Simulation summary

Ni7AgIn4 in #44, at a pressure of 10 GPa / DFT-r2SCAN / mean density of states in a window of roughly ±0.4 eV centred on EF: 0.608 states/eV per atom
CoNi6Sb in #123, +1% isotropic strain within the (110) plane / DFT-r2SCAN / strain along the (110) plane normal: -0.762 %
Hf3Ti2Se9Te in #156 / r2SCAN+D3(BJ) / ΔHf: -1.41 eV per atom
Zr2Ag2Mg3Sn in #69, in the Zr2Ag2In3Sn lattice / DFT (LDA) / mean density of states in a window of roughly ±0.2 eV centred on EF: 0.662 states/eV per atom
C8H12N4 in P-1, +1.2% uniaxial strain along [001] / SCAN0 / computed Eg (direct): 5.981 eV
Hg2Sn2TeSSe2 in #8 / rev-vdW-DF2 / average distance from the Hg site to its first coordination shell: 2.886 Å
10H-ZnS, shear strain of +0.75% between the [11-20] and [1-100] directions / DFT-r2SCAN / total energy per atom referenced to zero strain: 0.105 meV per atom / σ_shear: 0.259 GPa
La4Zn3 in #148 / SOGGA (remark: doubtful: it includes the strain energy of another functional's geometry) / ΔHf: -0.18 eV per atom
Ga2AlN2P in P3m1, at 10 GPa / DFT-r2SCAN / computed energy band gap: 0.00 eV
C7H3F2N in #11 / HSE06+D3(BJ) / softest optical mode frequency at q = 0 (negative if unstable): 31.57 1/cm
TiRuAl in #38, -3% axial strain in the [001] direction / rev-vdW-DF2 / mean density of states in a window of roughly ±0.4 eV centred on EF: 1.042 states/eV per atom / total energy per atom referenced to zero strain: 8.671 meV per atom / uniaxial stress (tension positive): -5.887 GPa
Ni3Ga in I4/mmm / DFT-PBEsol / volume: 11.0 Å³ per atom
VRhCoIr in #47 / DFT-r2SCAN / unit cell dimension a: 3.607 Å / lattice parameter b: 3.742 Å / c lattice constant: 3.766 Å / D_calc: 13.23 g cm⁻³ / average nearest-neighbor distance: 2.598 Å / shortest bond length from Co to its first coordination sphere: 2.598 Å
NaAlSiO4 in #82 / vdW-DF2 / volume: 13.9 Å³ per atom [measured: NaAlSiO4 (P32): volume = 13.44 Å³/atom (300 K, diffraction)]
InSeO3F in #2 / SevenNet-l3i5+D3(BJ) (machine-learned potential) / ΔHf: -1.46 eV per atom
HgSiS in #156 / rev-vdW-DF2 / computed energy band gap: 0.54 eV
BaSrRhSi in #160 / r2SCAN-L (remark: doubtful: it includes the strain energy of another functional's geometry) / ΔHf: -0.53 eV per atom
CaCoRh4P2 in Immm / PBEsol+DMFT / largest persistent d-electron local moment in the paramagnet: 0.427 μ_B / largest equal-time local magnetic moment of any d shell: 1.468 μ_B / quasi-particle mass in units of the bare band mass: 1.346
HfZrVS6 in #146, in the HfZrVSe6 lattice / rev-vdW-DF2 / mean density of states in a window of roughly ±0.2 eV centred on EF: 0.595 states/eV per atom / DOS spin polarization near EF: 99.49 % / largest local spin magnetic moment μ_spin: 1.078 μ_B
SrAsF in #63 / DFT-HSE06 (remark: doubtful: it includes the strain energy of another functional's geometry) / ΔHf: -2.42 eV per atom
TiSnPtSe6 in #8, in the TiSnPtS6 lattice / DFT-HSE06 / computed Eg (direct): 1.045 eV
C2H6Zn in #14, at a pressure of 2 GPa / HSE06+BSE / binding energy of the first direct exciton: 0.950 eV / photon energy of the first optically allowed exciton resonance: 4.651 eV / refractive index at 589 nm including excitonic effects: 1.986
Ge2Si5C in #156, at a pressure of 6 GPa / DFT-r2SCAN / volume: 17.2 Å³ per atom
KZn4P3 in #166 / DFT-r2SCAN / ΔHf: -0.40 eV per atom
FeGaIn in #47, AFM stacking of FM (010) layers / DFT-PBEsol / mean density of states in a window of roughly ±0.4 eV centred on EF: 0.754 states/eV per atom / largest local spin magnetic moment μ_spin: 0.761 μ_B / ΔE relative to the FM-initialized calculation: -2.74 meV per Fe atom
HfZr2Rh3 in #71, -1.5% isotropic strain within the (001) plane / DFT-r2SCAN / unit cell dimension a: 3.203 Å / lattice parameter b: 4.307 Å / c lattice constant: 15.28 Å / D_calc: 10.55 g cm⁻³ / average nearest-neighbor distance: 2.707 Å / strain along the (001) plane normal: 1.479 %
HfSiGe2O8 in #12 / revTPSS (remark: doubtful: it includes the strain energy of another functional's geometry) / ΔHf: -2.33 eV per atom
C4H6O2 in P21/c, at 3 GPa / evGW0@r2SCAN / computed Eg (direct): 8.908 eV
ScZn3AlO6 in #160, at a pressure of 3 GPa / SCAN / electron effective mass m*: 0.36 m0
Cu2ZnGaTe4 in #40 / r2SCAN+SOC (remark: doubtful: it includes the strain energy of another functional's geometry) / relative energy E_rel (reference: I-42m ordering): 7.228 meV per atom
Cs2MgGe in #63 / B3LYP / computed Eg (direct): 0.938 eV
MgBi2N in #194 / DFT-r2SCAN / ΔHf: 0.57 eV per atom